LDA run on cesium lead tribromide (#140), (100) face, 16.6 Å film finished: ionization potential = 6.28 eV [expt.: CsPbBr3 (perovskite, Pnma): ionisation energy 5.5 eV (film, ultraviolet photoelectron spectroscopy)]
HSE06@PBE run on AgTlTe (#62), (010) face, 4.9 Å film (remark: doubtful: the cells may differ in a second way, such as a distortion that only some of them made, so their differences needn't come from the stated change) finished: ionization potential = 4.17 eV
r2SCAN+rVV10 run on ordered Sn0.375Ge0.625S0.5Se0.5 (#6), two-dimensional (2D) nanosheet, 2 layers (remark: doubtful) finished: ionization potential = 4.99 eV
PBE+D3 run on potassium bismuth disulfide (#166), (10-10) face, 7.2 Å film finished: ionization potential = 4.18 eV